## CaCuO2 (P4/mmm)
r2SCAN results
lattice constant a: 3.833 Å
lattice constant c: 3.164 Å
density: 4.844 g/cm³
mean distance to the nearest neighbour: 2.059 Å
shortest distance from Cu to its first shell of neighbours: 1.917 Å
longest distance from Cu to its first shell of neighbours: 1.917 Å
experimental value: a = 3.853, c = 3.177 Å (powder)

## In₃AlP₃Sb (R3m, No. 160)
r2SCAN results
lattice constant a: 4.203 Å
lattice constant c: 41.63 Å
density: 4.584 g/cm³
mean distance to the nearest neighbour: 2.555 Å
shortest distance from Sb to its first shell of neighbours: 2.650 Å
longest distance from Sb to its first shell of neighbours: 2.717 Å